DFT results

Formula  Space group  System  Functional  Remark  Result  measured
Hg2AtBr3  Cm  -  rVV10  doubtful  hole mass (harmonic mean over directions) 0.909 m_e  -
tetragonal Cd1 Pb6 Se7  I4/mmm  -  SevenNet-0 (machine-learned potential)  -  volume 29 Å³/atom  -
cubic Ca1 F6 Na1 Rb2  Fm-3m  6 GPa  HSE  -  volume 16 Å³/atom  -
triclinic Au1 In1 Te2  P1  -0.8% biaxial strain parallel to (001)  MS0  -  volume 32 Å³/atom  -
tetragonal Ag1 Pt1 W1  P4/nmm  -1.2% biaxial strain parallel to (001)  PET-OMat-S (machine-learned potential)  -  lowest optical phonon at the zone centre (negative if imaginary) 40.29 cm⁻¹  -
geikielite (MgTiO3)  R-3  +1% biaxial strain in the (11-20) plane  HISS  -  calculated band gap 6.0 eV  unstrained MgTiO3 (geikielite, R-3): band gap = 3.7 eV
tetragonal Al1 Co2 Zr1  I4/mmm  -  r²SCAN  -  magnetic moment 0.2 μB/atom  Al1 Co2 Zr1 (Fm-3m): saturation moment per atom = 0.1975 μB
cubic Ba2 Ga1 O6 Ta1  Fm-3m  -  r2SCAN+D3(BJ)-ATM  -  formation energy -3.1 eV/atom  -
rhombohedral Co1 Pd1 Si4  R-3m  -  GGA-PBEsol  -  volume 14 Å³/atom  -
hexagonal Ga1 Hf1 Pt1  P-6m2  -  GGA-PBEsol  -  elastic constant C33 185.1 GPa; elastic constant C44 70.37 GPa; highest zone-centre vibration of the computed cell 231.2 cm⁻¹; Poisson's ratio (Hill average) 0.308; longitudinal speed of sound in a polycrystal 4.258 km/s; transverse speed of sound in a polycrystal 2.241 km/s  -
TaV<sub>2</sub> Laves phase  Fd-3m  -  r²SCAN  -  Poisson's ratio (Hill average) 0.423; longitudinal speed of sound in a polycrystal 4.916 km/s; transverse speed of sound in a polycrystal 1.798 km/s; elastic Debye temperature 246.7 K  Poisson's ratio = 0.375 (300 K, resonant ultrasound spectroscopy), Debye temperature = 295 K (polycrystal, from elastic constants, resonant ultrasound spectroscopy)
monoclinic Al2 Hf2 Mo3 Ta1  C2  in the TaNb<sub>2</sub>Mo<sub>3</sub>Al<sub>2</sub> lattice  r²SCAN  -  density of states within about 0.2 eV of the Fermi level 0.978 states/eV per atom  -